Simulation summary

crystal & symmetry & system & functional & remark & result & measured \\
\hline
ordered In$_{0.5}$Al$_{0.5}$N & P$\bar{4}$m2, no. 115 & lattice fixed to that of GaAlN$_{2}$ & PBEsol & - & effective mass of electrons 0.23 mₑ & - \\
BaMg$_{2}$Bi$_{2}$ intermetallic & P$\bar{3}$m1, no. 164 & +1.2% strain applied along the [0001] axis & PET-OMat-S (machine-learned potential) & without LO-TO splitting & highest optical phonon frequency at Γ 215 cm⁻¹ & - \\
Co$_{2}$Pd intermetallic & P$\bar{3}$m1, no. 164 & - & PBE & - & length of lattice vector a 2.629 Å; length of lattice vector c 6.301 Å; mass density 9.875 g/cc; mean nearest-neighbour (NN) spacing 2.495 Å; shortest center-to-vertex distance in the Pd coordination polyhedron 2.629 Å; largest Pd–ligand distance in the first coordination shell 2.676 Å & - \\
Ga$_{6}$P$_{4}$SbAs & Pm, no. 6 & - & LAK & doubtful & effective mass of electrons 0.21 mₑ & - \\
ordered IrGe$_{0.25}$Si$_{0.75}$ & R3, no. 146 & - & PBE & doubtful & average DOS within approximately ±0.2 eV of the Fermi level 0.104 states/eV per atom & - \\
GeSiO4 & Cmmm & - & PBE & doubtful: it includes the strain energy of another functional's geometry & ΔE$_{f}$ -2.07 eV atom⁻¹ & - \\
SnSi3O8 & C2 & - & PBEsol & - & volume per atom 15.5 Å³ per atom & - \\
Sn$_{2}$GeGa & Cm, no. 8 & - & PET-MAD-S 1.6 (machine-learned potential) & - & ΔE$_{f}$ 0.19 eV atom⁻¹ & - \\
hcp calcium & P6$_{3}$/mmc, no. 194 & - & MEAM (force field) & doubtful & relative energy E$_{rel}$ (reference: I4/mmm structure) -21.18 meV per atom & - \\
In$_{4}$AlGaAs$_{4}$Sb$_{2}$ & P3m1, no. 156 & -0.8% strain applied along the [1$\bar{1}$00] axis & PET-OMAD-S (machine-learned potential) & - & volume per atom 28.3 Å³ per atom & - \\
scheelite SrWO4 & I41/a & +2.4% uniaxial strain along [001] & PBEsol & - & softest optical mode frequency at q = 0 (negative if unstable) 64.40 cm⁻¹; direction-averaged optical dielectric constant 3.600; directionally averaged long-wavelength refractive index 1.897; birefringence (n$_{e}$ − n$_{o}$) 0.019 & unstrained SrWO4 (I41/a): refractive index = 1.8618 (at 589 nm, in the basal plane) \\
calcium aluminum hafnium oxide (CaAl$_{2}$HfO$_{6}$) & R32, no. 155 & - & HSE06@PBE & - & calculated bandgap energy 5.75 eV & - \\
niobium dioxide (NbO$_{2}$) & I4$_{1}$/amd, no. 141 & under biaxial strain of -0.5% in the (001) plane & PBE+D3(BJ)-ATM & - & volume per atom 11.7 Å³ per atom & unstrained NbO2 (I41/a): volume = 11.59 Å³/atom (diffraction) \\
Bi$_{4}$AsO$_{4}$I & C2/m, no. 12 & - & LDA & - & volume per atom 19.4 Å³ per atom & - \\
barium zirconium titanium oxide (Ba$_{2}$ZrTiO$_{6}$) & P4/mmm, no. 123 & - & HSEsol & - & calculated bandgap energy 3.07 eV & Ba2ZrTiO6 (alloy, Pm-3m): band gap = 3.3 eV (diffuse reflectance) \\
zirconium tantalum titanium silicide (ZrTaTi$_{6}$Si$_{8}$) & Pmm2, no. 25 & P = 4 GPa & PBEsol & - & volume per atom 14.3 Å³ per atom & - \\
CdI2-type hafnium disulfide & - & - & HSE06 & doubtful: differences from other cells or methods may come from unequal k-meshes, smearings or other settings & calculated bandgap energy 1.78 eV & band gap = 1.96 eV (1T octahedral layered) \\
hexagonal lanthanum oxide & P$\bar{3}$m1, no. 164 & - & HSE06 & - & calculated minimum direct band gap 5.533 eV & La2O3 (C-form, Ia-3): optical gap = 5.6 eV (film, onset of strong absorption, UV absorption edge) \\
bismuth antimonide (Bi$_{3}$Sb) & Pm, no. 6 & +1.5% strain applied along the [001] axis & MACE-MPA-0 (machine-learned potential) & - & energy difference ΔE with respect to the unstrained lattice 1.017 meV per atom; uniaxial stress (tension positive) 0.593 GPa & - \\
magnesium gallium nitride (Mg$_{3}$GaN) & Pm$\bar{3}$m, no. 221 & - & PBEsol & - & ΔE$_{f}$ -0.43 eV atom⁻¹ & - \\
lanthanum iron aluminum oxide (La$_{3}$FeAl$_{2}$O$_{9}$) & P4/mmm, no. 123 & under biaxial strain of -2% in the (110) plane & PBEsol & - & net magnetization 0.15 μ_B/atom & - \\
MgCdMn2O4 & Pm & - & PBEsol & - & calculated bandgap energy 0.00 eV & - \\
thorium iron hydride (ThFe$_{2}$H$_{2}$) & P6/mmm, no. 191 & - & PET-OMat-S (machine-learned potential) & - & ΔE$_{f}$ -0.13 eV atom⁻¹ & - \\
SiGa & Pm$\bar{3}$m, no. 221 & - & LDA+SOC & - & average electron speed at the Fermi level 14.56 10⁵ m/s & - \\
Sb$_{2}$AlAs$_{3}$ & I$\bar{4}$m2, no. 119 & - & PBE & - & average DOS within approximately ±0.2 eV of the Fermi level 0.336 states/eV per atom & - \\
ordered Pd$_{2}$Ge$_{0.5}$Si$_{0.5}$ & P$\bar{6}$, no. 174 & under biaxial strain of -0.75% in the (0001) plane & MACE-MPA-0 (machine-learned potential) & - & energy difference ΔE with respect to the unstrained lattice 0.768 meV per atom; ⟨σ$_{∥}$⟩ (tension positive) -1.093 GPa & - \\
Ga$_{2}$BAs$_{3}$ & P3m1, no. 156 & under biaxial strain of +2% in the (0001) plane & r2SCAN & without LO-TO splitting & highest optical phonon frequency at Γ 639 cm⁻¹ & - \\
zirconium tantalum niobium nitride (ZrTaNb$_{2}$N$_{4}$) & P$\bar{6}$m2, no. 187 & +1.5% strain applied along the [0001] axis & rev-vdW-DF2 & - & average DOS within approximately ±0.2 eV of the Fermi level 0.224 states/eV per atom; energy difference ΔE with respect to the unstrained lattice 4.263 meV per atom; uniaxial stress (tension positive) 8.161 GPa & - \\
Cr$_{2}$I$_{2}$ClBr$_{3}$ & - & two-dimensional structure, biaxial in-plane strain ε = -0.5% & r2SCAN & - & mean nearest-neighbour (NN) spacing 2.509 Å; vertical height h between the lowest and highest atoms 3.123 Å; shortest center-to-vertex distance in the Cl coordination polyhedron 2.371 Å; largest Cl–ligand distance in the first coordination shell 2.371 Å & - \\
CdZn3O4 & I-42m & on the lattice of MgZn3O4 & PBEsol & doubtful: the gap is so narrow that the bands may be inverted & effective mass of electrons 0.06 mₑ & - \\
Ga$_{2}$B$_{4}$N$_{3}$P$_{3}$ & P3m1, no. 156 & - & rev-vdW-DF2 & - & mass density 3.621 g/cc; mean nearest-neighbour (NN) spacing 1.852 Å; length of lattice vector a 2.960 Å; length of lattice vector c 19.20 Å; average distance from the Ga site to its first coordination shell 1.822 Å & - \\
strontium cadmium iridium oxide (Sr$_{3}$CdIrO$_{6}$) & R$\bar{3}$c, no. 167 & under biaxial strain of -0.8% in the (0001) plane & LDA & doubtful & average DOS within approximately ±0.4 eV of the Fermi level 0.366 states/eV per atom; spin polarization near the Fermi level -23.30 % & - \\